| Crystal | Space group | Case | Method | Remark | Result | lab value |
|---|---|---|---|---|---|---|
| ScZnRhO₄ | Imma | Ru-on-Rh substitution, 1 in 4 | LDA | doubtful: it includes the strain energy of another functional's geometry | substitution energy E_sub 0.38 eV | - |
| Ta2NbMo2S10 | Cm | sheet, 2 layers | r2SCAN | - | calculated band gap 0.00 eV | - |
| gupeiite (Fe₃Si) | - | - | r2SCAN | - | electronic DOS in a window of about ±0.4 eV centered on the Fermi energy 0.747 states/eV per atom; spin polarization near E_F -42.78 %; largest local magnetic moment (spin contribution) 2.657 μB | ordered moment 2.2 μB (DO3, for Fe, Fe [B] site, 8 Fe neighbours) |
| KNaTl2O2 | Cm | (010) surface, 7.1 Å film | SOGGA | - | electron affinity χ 2.19 eV | - |
| Bi2Fe4O9 | Pbam | - | r2SCAN | not the ground state | largest local magnetic moment (spin contribution) 4.080 μB | ordered moment 3.73 μB (single crystal, for Fe, 15 K, single-crystal neutron diffraction) |
| Cs3RbTe2 | P-4m2 | Br substituting for Te, 1 in 8 | PBEsol | doubtful | total magnetization of the cell 0.250 μB; largest local magnetic moment (spin contribution) 0.008 μB | - |
| black P | - | Br substitutional, 1 in 24 | rev-vdW-DF2 | - | substitution energy E_sub 1.73 eV | - |
| ordered CdSe₀.₁₂₅Te₀.₈₇₅ | P3m1 | Cl-on-Se substitution, 1 in 4 | PBEsol | doubtful | substitution energy E_sub 0.31 eV | - |
| KAg2FeV2O8 | P-3 | neutral V-on-Ag antisite, 42-atom cell, from the pure elements | PBEsol | not the ground state | defect formation energy -2.45 eV | - |
| Nb₅V | C2/m | (010) face, 13.6 Å film | HSE06 | - | work function φ 4.66 eV | - |
| Mn₂Rh₆B | Fm-3m | (111) face, 8.9 Å film | r2SCAN | - | γ_surf 2.04 J/m2 | - |
| RhPtAl₂ | Cmmm | neutral antisite Rh on the Pt sublattice, 32-atom cell, from the pure elements | LAK | doubtful: it includes the strain energy of another functional's geometry | defect formation energy -0.29 eV | - |
| HfFePd6 | P4/mmm | neutral Fe-on-Pd antisite (next to 4 Hf and 8 Pd), 32-atom cell | LDA | - | electronic DOS in a window of about ±0.4 eV centered on the Fermi energy 0.760 states/eV per atom; spin polarization near E_F -46.80 %; total magnetization of the cell 20.04 μB; largest local magnetic moment (spin contribution) 3.323 μB | - |
| Ag₂CuIn₄ | C2/m | (001) face, 16.2 Å film | PET-MAD-S 1.6 (machine-learned potential) | - | γ_surf 0.72 J/m2 | - |
| CaCo₂B₂N | I4/mmm | (100) face, 6.9 Å film | r2SCAN+rVV10 | doubtful | spin polarization near E_F -8.06 % | - |
| Mg₃ZrPt₂ | Pmc2₁ | (110) face, 11.2 Å film | HSE06 | - | electronic DOS in a window of about ±0.2 eV centered on the Fermi energy 0.459 states/eV per atom | - |
| Ta7Mo | Pmmm | V substituting for Ta (site 4 of 5), 1 in 28 | r2SCAN | - | cell length a 3.277 Å; b 4.636 Å; c lattice constant 9.260 Å; mean distance between the dopant and its 14 nearest neighbours 3.003 Å; relative variation of the volume per atom -0.768 % | - |
| PtSbAs | P2₁3 | (001) face, 9.3 Å film | PBEsol | - | γ_surf 1.05 J/m2 | - |
| Ca3LaZn8 | P3 | - | HSE12s | - | electronic DOS in a window of about ±0.4 eV centered on the Fermi energy 0.411 states/eV per atom | - |
| titanite-type CaGe₂O₅ | C2/c | K-on-Ca substitution, 1 in 4 | r2SCAN | - | total magnetization of the cell 1 μB; largest local magnetic moment (spin contribution) 0.704 μB | - |
| NbCrTe5 | P21/m | - | r2SCAN | - | E_form -0.42 eV per atom | - |
| Rh₅PtAl₆ | C2/m | - | EV93 | - | electronic DOS in a window of about ±0.4 eV centered on the Fermi energy 0.338 states/eV per atom | - |
| Zn3CdHg2O6 | Cm | - | HSE06 | doubtful | hole eff. mass (directional harmonic avg.) 1.234 m₀ | - |
| FeVP₂O₈F₂ | P-1 | - | PBEsol | doubtful: two programs disagree under PBEsol | calculated maximum gap around the Fermi energy 0.491 eV; calculated HOMO-LUMO energy gap ΔE_HL 0.491 eV | - |
| orthorhombic perovskite BiInO₃ | Pna2₁ | (010) face, 8.4 Å film | HSE06 | - | γ_surf 0.82 J/m2 | - |
| Cu2TeCl6 | R-3 | - | r2SCAN+D3(BJ) | - | average electron effective mass 0.87 m₀ | - |
| V2Te | P4/nmm | S substituting for Te, 1 in 8 | LDA | doubtful: it includes the strain energy of another functional's geometry | substitution energy E_sub -1.65 eV | - |
| cubic BaF2 | Fm-3m | (110) surface, 6.5 Å film | r2SCAN | - | γ_surf 0.52 J/m2 | BaF2 (Fm-3m): surface energy 0.28 J/m² (single crystal, solid-vapour) |
| ordered K₀.₂Na₀.₈I | Immm | - | r2SCAN+D3(BJ)-ATM | - | average electron effective mass 0.30 m₀ | - |
| Hf3RhPd2Al3 | P-62m | (10-10) surface, 6.2 Å film | r2SCAN | - | electronic DOS in a window of about ±0.2 eV centered on the Fermi energy 0.903 states/eV per atom | - |
| VCu₅ | P2/m | - | optPBE-vdW | - | magnetization M 0.39 μ_B/atom | - |
| La₃TlC | Pm-3m | - | r2SCAN+SOC | - | electronic DOS in a window of about ±0.4 eV centered on the Fermi energy 0.642 states/eV per atom | - |